Simulation summary

compound; symmetry; method; remark; cell volume per atom [Å^3/atom]; measured
Li2AlGaSe4; I-4; DFT-HSE06; -; 23; -
In2Ga4As3Sb3; P3m1; DFT (LDA); -; 27; -
ZnCu7; No. 225; DFT-r2SCAN; -; 12; -
Na3InI6; No. 148; DFT-PBEsol; -; 37; -
Na2LiMoF6; No. 225; DFT-PBEsol; -; 13; -
ilmenite NiTiO3; R-3; B3LYP; not the ground state; 10; volume 10.11 Å³/atom (diffraction)
Si4C3Ge; No. 121; TM; -; 12; -
AgGaSeTe; No. 24; r²SCAN+SOC; -; 28; -